LiYF4 (I41/a) was studied in PBEsol, where its E$_{form}$ equals -3.78 eV/atom.

As measured, Cs2P2Se6Sn (P21/c) has a volume of 32.97 Å³/atom (293 K, diffraction). Cs$_2$P$_2$Se$_6$Sn (P2$_1$/c) was studied in r2SCAN+D4, where its average volume per atom equals 33.6 Å³ per atom.

As measured, TiB2 (P6/mmm) has a shear modulus of 249 GPa (ceramic), a Young's modulus of 560 GPa (ceramic, >95% dense), a Poisson's ratio of 0.11 (AlB2 type), a C11 of 654.4 GPa (single crystal, 300 K), a C12 of 49 GPa (by resonant ultrasound spectroscopy, on a single crystal) and a C13 of 101 GPa (hexagonal). AlB2-type TiB2 (P6/mmm) was studied in vdW-DF2, where its aggregate shear modulus equals 229 GPa, its Young's modulus of a randomly oriented polycrystal equals 517 GPa, its polycrystalline Poisson's ratio ν equals 0.128, its elastic constant C$_{11}$ equals 598 GPa, its elastic constant C$_{12}$ equals 67.6 GPa and its elastic constant C$_{13}$ equals 95.4 GPa.

Experimentally, Ni3S2 (R32) has a volume of 13.60 Å³/atom (diffraction). Within AM05, heazlewoodite (Ni$_3$S$_2$) is found to have an average volume per atom of 12.8 Å³ per atom.

Experiment gives InNaTe2 (I4/mcm) a = 8.33, c = 7.27 Å. Within AM05, InNaTe$_2$ (I4/mcm) is found to have a cell length a of 8.309 angstrom and a cell length c of 7.160 angstrom.

In the lab, UB4 (P4/mbm) shows a = 7.075, c = 3.979 Å (UB4 type, X-ray diffraction). UB4 (P4/mbm) was studied in r2SCAN0, where its cell length a equals 7.142 angstrom and its cell length c equals 4.030 angstrom.

In experiments on Co (P63/mmc), the ordered moment is 1.71 μB (powder, for Co). hcp Co (P63/mmc) was studied in OFR2, where its spin moment per Co atom equals 1.72 Bohr magnetons.

Within HSE06+D3, green phase BaCuHo$_2$O$_5$ (remark: 4f moments left out) is found to have a spin moment per Cu atom of 0.71 Bohr magnetons.